First-principles data

Formula  Symmetry  Case  Method  Remark  Result  measured
Co<sub>6</sub>TaW  P4/mmm, #123  -  LDA  -  density of electronic states g(E) within roughly 0.2 eV on either side of the Fermi level 0.906 states/eV per atom  -
AlGa2PAs2  I-4m2  -  GFN1-xTB (tight binding)  -  elastic stiffness c44 40.09 GPa; Poisson's ratio ν<sub>H</sub> in the Hill approximation 0.285; Vickers hardness H<sub>V</sub> from an empirical formula 4.799 GPa; longitudinal wave speed c<sub>L</sub> in a polycrystal 4.997 km/s; transverse sound velocity v<sub>t</sub> of the polycrystalline aggregate 2.738 km/s; Debye temperature from elastic constants 321.1 K  -
AsRhTi  F-43m, #216  -  PBEsol  -  conduction-band effective mass 0.59 m_e  -
In4Sb3Bi  Amm2  -  SOGGA  -  cell volume per atom 35 Å^3/atom  -
Al<sub>3</sub>CuPd<sub>2</sub>Zr<sub>3</sub>  P-62m, #189  -  PBEsol  -  lowest q = 0 optical phonon frequency ν<sub>opt</sub> (minus sign if imaginary) 118.1 1/cm  -
Na3Cu2AuC6  C2/m  -  PET-MAD-S 1.6 (machine-learned potential)  -  cell volume per atom 17 Å^3/atom  -
TaPt  Cmcm  -  PET-OMat-S (machine-learned potential)  without LO-TO splitting  maximum zone-center phonon frequency (no LO-TO splitting) 176 1/cm  -
rhombohedral potassium niobate  R3m, #160  -  PET-OMAD-S+D3(BJ) (machine-learned potential)  -  cell volume per atom 13 Å^3/atom  KNbO3 (P4mm): volume = 12.98 Å³/atom (diffraction)
potassium hexafluorozirconate  P-31m, #162  -  r2SCAN  without LO-TO splitting  maximum zone-center phonon frequency (no LO-TO splitting) 574 1/cm  -
NbS2F2  P-1  at 2 GPa  r²SCAN+D3(BJ)  -  lowest q = 0 optical phonon frequency ν<sub>opt</sub> (minus sign if imaginary) 126.3 1/cm  -
GeLiRhTi  F-43m, #216  -  PBEsol  -  B<sub>0</sub> 157 GPa  -
Cl<sub>5</sub>Rb<sub>2</sub>Sc  P4/mmm, #123  at the lattice parameters of Cs<sub>2</sub>ScCl<sub>5</sub>  PBEsol  without LO-TO splitting  maximum zone-center phonon frequency (no LO-TO splitting) 312 1/cm  -
SSe<sub>2</sub>Sn<sub>4</sub>Te  Pmm2, #25  -  r2SCAN  -  density ρ 5.780 g/cm^3; avg. NN distance r<sub>NN</sub> 2.869 Å; a 4.237 Å; unit cell dimension b 6.104 Å; unit cell dimension c 8.803 Å; average distance d<sub>avg</sub> from Sn to the 6 nearest atoms 3.064 Å  -
lutetium oxybromide  P4/nmm, #129  -  r2SCAN  -  density ρ 7.407 g/cm^3; avg. NN distance r<sub>NN</sub> 2.502 Å; a 3.765 Å; unit cell dimension c 8.570 Å; ⟨d⟩ from the Lu site to its 4 NNs 2.188 Å  a = 3.77, c = 8.387 Å
orthorhombic nickel germanide  Pnma, #62  -3% biaxial strain parallel to (001), zero out-of-plane strain  PBEsol  -  lowest q = 0 optical phonon frequency ν<sub>opt</sub> (minus sign if imaginary) 114.0 1/cm  -
GeSiSn  P3m1, #156  (0001) biaxial strain, ε = -2%  SevenNet-l3i5 (machine-learned potential)  -  strain energy E<sub>s</sub> 6.833 meV/atom; average of the two in-plane principal stresses (tension taken as positive) -2.185 GPa  -